wurtsalt ZnZrN$_2$ / rev-vdW-DF2 / volume 12.3 Å3/atom
KNdW2O8 in C2/m / HSE06 hybrid DFT / volume 14.0 Å3/atom; vs observed: volume 13.91 Å³/atom (diffraction)
Ac3Pt7Cu2 in R-3m / r2SCAN meta-GGA / volume 19.5 Å3/atom
Zr$_9$C$_2$N$_4$ in No. 165 / r2SCAN meta-GGA / volume 14.8 Å3/atom
MnCo$_5$Al$_4$ intermetallic in No. 166 / r2SCAN meta-GGA / volume 11.4 Å3/atom
silver cadmium gallium telluride AgCdGaTe$_3$ in No. 8 / r2SCAN+rVV10 / volume 31.7 Å3/atom
ThMo2Si2C in P4/mmm / r2SCAN meta-GGA / volume 16.0 Å3/atom
Cd4TeSeS2 in I-42m / HSE06 hybrid DFT / volume 28.6 Å3/atom
Sr2La2Cr3SbO12 in C2/m / r2SCAN meta-GGA / volume 12.0 Å3/atom
RbMn2Te4 in P2/m / r2SCAN meta-GGA / volume 34.9 Å3/atom
scandium silicide Sc$_3$Si$_5$ in No. 189 / r2SCAN+rVV10 / volume 16.6 Å3/atom
manganese iron germanide MnFeGe in No. 164 / r2SCAN meta-GGA / volume 13.1 Å3/atom